formula & space group & system & method & computed smallest direct gap [eV] & measured \\
\hline
SnSi2O6 & C2 & +1.5% biaxial strain in (001), no Poisson relaxation & optB88-vdW & 3.487 & - \\
Sc2In2AlBN6 & Cm & - & hybrid DFT (HSE06) & 2.472 & - \\
cubic titanium dioxide & Fm-3m & - & HSE06+SOC & 3.374 & TiO2 (anatase, I41/amd): smallest direct gap 3.98 eV (experiment quoted from earlier work) \\
ordered W0.5Mo0.5Se1.5Te0.5 & P3m1 & - & TASK & 0.980 & - \\
CuNbO3 (copper niobium oxide) & C2/m & - & HSE03 & 2.091 & CuNbO3 (Pc): band gap 1.57 eV (powder, diffuse reflectance) \\
Zr2TiSiO8 & Cmm2 & - & PBE0 & 4.523 & - \\
ordered Mg0.5Zn0.5O & R3m & - & revPBE & 1.923 & Mg0.5Zn0.5O (alloy, P63mc): band gap 4.5 eV (film) \\
lithium chloride & Fm-3m & under 3 GPa & DFT-LDA & 6.858 & LiCl (Fm-3m) at ambient pressure: band gap 9.4 eV \\
scheelite-type potassium pertechnetate & - & - & hybrid DFT (HSE06) & 4.753 & - \\
GaB5N3P3 & P-6m2 & under 1.5 GPa & DFT-LDA & 0.516 & - \\
ordered Sn0.25Si0.75C & P3m1 & +1% (0001) biaxial strain & GLLB-SC & 3.587 & - \\
K4ZnAs2 (potassium zinc arsenide) & R-3m & - & DFT-LDA & 0.864 & - \\